Simulation summary

Formula & Space group & Method & Result & measured \\
\hline
monoclinic dimanganese trioxide & C2/c, #15 & r2SCAN+U & largest atomic moment 3.29 μB; magnetisation 0.00 T; lead of parallel spins over the best other order -24.1 meV per magnetic atom & Mn2O3 (Pbca): ordered moment 3.3 μB (for Mn, 2 K, neutron powder diffraction) \\
cubic LiBa3 & Pm-3m, #221 & r²SCAN & largest atomic moment 0.05 μB; magnetisation 0.02 T; size of the spin polarisation at Fermi level 13 %; lead of parallel spins over the best other order 1 meV per magnetic atom & - \\
EuOs4Si4 & I4/mmm & r²SCAN & largest atomic moment 6.60 μB; magnetisation 0.52 T; size of the spin polarisation at Fermi level 30 %; lead of parallel spins over the best other order 20 meV per magnetic atom & - \\
hexagonal CaMn3Ru3P4 & P-6m2, #187 & r²SCAN & largest atomic moment 3.32 μB; magnetisation 0.70 T; size of the spin polarisation at Fermi level 10 %; lead of parallel spins over the best other order 6.9 meV per magnetic atom & - \\